Calculated properties

Crystal	Symmetry	System	Functional	Remark	Result	measured
MAX-phase Ti2GaN	-	point defect Ag_Ga, 1 of 8 replaced	r²SCAN+SOC	-	density of states N(E) averaged over approximately E_F ± 0.4 eV 0.425 states/eV per atom	-
La5YBi2Te4	C2	-	DFT-PBEsol	-	density of states N(E) averaged over approximately E_F ± 0.4 eV 0.585 states/eV per atom; VRH shear modulus G 27.99 GPa; VRH Young's modulus 72.58 GPa; highest zone-center phonon frequency of the computed cell 152.0 cm⁻¹; energy of mixing ΔE_mix (reference states: Y3BiTe2 and La3BiTe2, both in space group Immm) 4.452 meV/atom; Hill-averaged Poisson ratio 0.297	-
ScInCrWO8	P3m1, no. 156	-	DFT-HSE06	doubtful: the cell and its end members may not have kept one structure	energy of mixing ΔE_mix (reference states: ScInW2O8 and ScInCr2O8, both in space group P-3m1) 6.856 meV/atom	-
Cd3ZnS2Se2	Cmm2, no. 35	point defect As_Se, 1 of 8 replaced	DFT-PBEsol	-	ΔE_sub 2.10 eV	-
Cd3Hg3S5Se	P1, no. 1	-	DFT-r2SCAN	-	a-axis length 4.211 angstrom; unit cell dimension b 8.415 angstrom; cell parameter along the c axis 9.377 angstrom	-
ordered Sr0.25Ca0.75Au	P4/mmm, no. 123	point defect V_Ca^{0} (site 2 of 3), 32-atom supercell, elemental reference states	vdW-DF2	doubtful: it includes the strain energy of another functional's geometry	formation energy 1.53 eV	-
V4Ru4Ni5	I4/m, no. 87	-	DFT-PBEsol	-	second-order elastic constant C33 326.0 GPa; second-order elastic constant C44 131.2 GPa; Hill-averaged Poisson ratio 0.326; isotropic aggregate V_P 6.332 km/s; polycrystalline shear wave velocity 3.214 km/s; Debye characteristic temperature from elastic data 467.4 K	-
Na2TlPO4 (100) surface	I-42m, no. 121	5.6 Å thick	DFT-r2SCAN	-	calculated band-gap energy 3.61 eV	-
Sn2Ge4SeTe5	P1, no. 1	point defect V_Sn^{0} (next to 1 Se and 5 Te), 24-atom supercell, elemental reference states	WC	doubtful: it includes the strain energy of another functional's geometry	formation energy 0.74 eV	-
WTi2Si2C5	R3m, no. 160	point defect N_C (site 5 of 5), 20% N doping	vdW-DF-cx	-	density of states N(E) averaged over approximately E_F ± 0.4 eV 0.254 states/eV per atom	-
ScV2B6	P6/mmm	(10-10) surface, 9.1 Å film	r²SCAN+D3(BJ)-ATM	-	work function 5.42 eV	-
VPd6Cu5 (010) surface	Cmmm, no. 65	17.5 Å thick	r²SCAN+SOC	-	work function 4.64 eV	-
Al2O3	Pbcn, no. 60	point defect Te_Al, 12.5% Te doping	DFT-HSE06	-	calculated width of the largest electronic gap close to E_F 1.917 eV; calculated gap between the highest occupied and lowest unoccupied levels 0.939 eV; net μ_spin per cell 1 μB	undoped Al2O3 (phase not stated): band gap 8.85 eV (perpendicular orientation)
NiAg7Au4In4	P-43m, no. 215	-	DFT-r2SCAN	-	calculated band-gap energy 0.00 eV	-
Rb2AgPS4	P-1	(100) surface, 11.5 Å film	DFT-HSE06	-	calculated band-gap energy 3.39 eV	bulk Rb2AgPS4 (P-1): band gap 2.6 eV (298 K, diffuse reflectance)
NiCu3Al6 (11-20) surface	P3m1, no. 156	4.1 Å thick	DFT-PBEsol	-	work function 4.62 eV	-